Calculated properties

Within GAM, a substitutional Lu impurity at the Ba site in triclinic Ba2LaRuO6 [No. 2] (1/6 substitution) (remark: not the ground state; doubtful: differences from other cells or methods may come from unequal k-meshes, smearings or other settings) is found to have a largest spin moment on one atom of 1.909 μB.
Within PBEsol+DMFT, Fe11Si5 [Pm-3m] is found to have a largest lasting moment of a d shell in the paramagnet of 2.346 μB and a largest instantaneous moment of a d shell of 2.608 μB.
The (11-20) face of rhombohedral SrNiAl2 [No. 160] (10.5 Å thick film) was studied in r2SCAN+rVV10, where its work function equals 3.50 eV.
Within PBEsol, tetragonal TiTaNbMn3 [No. 139] is found to have a density of states within about 0.4 eV of the Fermi level of 0.683 states/eV per atom, a spin polarisation near the Fermi level of -7.69 %, a largest spin moment on one atom of 0.145 μB and an energy of mixing from TiNb2Mn3 and TiTa2Mn3 in the P4/mmm structure of 0.507 meV/atom.
The (100) face of tetragonal Ca2Sc2Sb2P [No. 139] (12.1 Å thick film) was studied in SG4, where its work function equals 3.23 eV.
The (100) face of orthorhombic Cd3Zn2Se2Te3 [No. 44] (8.7 Å thick film) was studied in r2SCAN, where its surface energy equals 0.26 J/m².
A (101)-cut slab of CoIn2 (roughly 8 Å in thickness, outermost Co sites occupied by Ir) was studied in HSE06, where its spin polarisation near the Fermi level equals 16.54 % and its largest spin moment on one atom equals 1.869 μB.
tetragonal V2Fe4Ni5Pt [No. 107] was studied in SevenNet-0 (machine-learned potential), where its highest zone-centre vibration of the computed cell equals 282.2 cm⁻¹ and its energy of mixing from VFe2Pt3 and VFe2Ni3 in the P4/mmm structure equals 8.837 meV/atom.
Within r2SCAN, the (10-10) face of hexagonal Sc2ZnAl3 [No. 194] (13.8 Å thick film) is found to have a work function of 3.64 eV.
Within TM, rhombohedral Ta3C2 [No. 167] is found to have a density of states within about 0.2 eV of the Fermi level of 0.472 states/eV per atom.
1T-palladium diselenide was studied in HISS, where its density of states within about 0.2 eV of the Fermi level equals 0.271 states/eV per atom and its mean Fermi velocity equals 5.255 10⁵ m/s.
The (10-11) face of hexagonal CaY3 [No. 194] (8.5 Å thick film) was studied in PBEsol, where its work function equals 3.07 eV.
Within PET-OMAD-S (machine-learned potential), Zr6AlN [R-3] is found to have a volume of 19.3 Å³ per atom.
Within HSE06, the (110) surface of MgZnTe2 [I-42d] (20.0 Å film) is found to have a mean distance to the nearest neighbour of 2.676 Å, a distance between the film's outermost nuclei of 18.37 Å and a shortest distance between two atoms of 2.585 Å.
As substituting for B in CuBS2 [I-42d] (1 in 10) was studied in optB88-vdW, where its calculated widest gap near the Fermi level equals 1.175 eV and its calculated gap between filled and empty levels equals 1.175 eV. As measured, CuBS2 (I-42d) has an optical gap of 3.61 eV (at an unstated temperature, by diffuse reflectance, on a powder).
tetragonal TiPt [No. 123] was studied in r2SCAN, where its lattice constant a equals 2.807 Å, its lattice constant c equals 3.873 Å, its density equals 13.22 g/cm³, its mean distance to the nearest neighbour equals 2.773 Å and its shortest distance between two atoms equals 2.773 Å.
Within HSE06, the (100) face of triclinic Ag8Cu [No. 2] (9.4 Å thick film) is found to have a density of states within about 0.2 eV of the Fermi level of 0.225 states/eV per atom.
The (100) face of tetragonal Pb4SnSe2Te3 [No. 107] (8.9 Å thick film) was studied in r2SCAN, where its electron affinity equals 3.78 eV.
The (001) surface of K2IrCl2Br4 [C2/m] (17.5 Å film) was studied in HSE06 (remark: doubtful: it includes the strain energy of another functional's geometry), where its surface energy equals 0.06 J/m².
Within HSE06, a neutral Pt-on-Rh antisite (next to 3 Ga, 1 Pt and 8 Rh) in monoclinic Rh6PtGa [No. 12] (calculated in a cell of 32 atoms) is found to have a density of states within about 0.4 eV of the Fermi level of 0.797 states/eV per atom.
tetragonal La2AgBi [No. 123] was studied in AM05, where its density of states within about 0.4 eV of the Fermi level equals 0.908 states/eV per atom.
Within vdW-DF-cx, monoclinic Ag4Hg2Sn2SeS3Te4 [No. 8] (remark: doubtful: it includes the strain energy of another functional's geometry) is found to have an energy of mixing from Ag2HgSnSe2Te2 and Ag2HgSnS2Te2 in the Fmm2 structure of -0.650 meV/atom.
The (001) face of cubic BaNiSb [No. 198] (13.6 Å thick film) was studied in HSEsol, where its calculated band gap equals 0.00 eV.
Within HISS, the (110) face of cubic MgFeRhPt [No. 216] (4.3 Å thick film) (remark: doubtful: the cells may be in different spin or electronic states, so their differences needn't come from the stated change) is found to have a density of states within about 0.2 eV of the Fermi level of 0.267 states/eV per atom, a spin polarisation near the Fermi level of -28.58 % and a largest spin moment on one atom of 3.649 μB.
The (110) face of tetragonal WMo2Cr [No. 99] (6.5 Å thick film) was studied in PBEsol, where its calculated band gap equals 0.00 eV.
A substitutional Tl impurity at the Pb site (site 1 of 2) in orthorhombic trilead tetraoxide [No. 55] (with 16.7% thallium) was studied in r2SCAN (remark: doubtful: the moment doesn't fit the electron count, so bands are partly filled on this k-mesh), where its net spin moment of the cell equals 0.534 μB and its largest spin moment on one atom equals 0.084 μB.
rhombohedral CaYPTe [No. 160] was studied in MACE-MPA-0 (machine-learned potential), where its volume equals 27.4 Å³ per atom.
The (11-20) face of hexagonal MnFe2Ni [No. 187] (7.3 Å thick film) was studied in r2SCAN, where its density of states within about 0.2 eV of the Fermi level equals 0.787 states/eV per atom, its spin polarisation near the Fermi level equals -51.11 % and its largest spin moment on one atom equals 4.221 μB.
Within PBEsol, the (101) face of tetragonal WCo3Al2 [No. 123] (10.5 Å thick film) is found to have a surface energy of 3.11 J/m².
monoclinic TaV3CrRh [No. 6] was studied in OFR2 (remark: doubtful: it includes the strain energy of another functional's geometry), where its energy of mixing from V4CrRh and Ta4CrRh in the Cmmm structure equals 30.54 meV/atom.
Within PBEsol, the (110) surface of YAuAgAl [F-43m] (4.8 Å film) (remark: doubtful) is found to have a density of states within about 0.2 eV of the Fermi level of 0.419 states/eV per atom.
tetragonal BaCaBi [No. 129] was studied in PET-OMat-S (machine-learned potential), where its bulk modulus equals 22 GPa.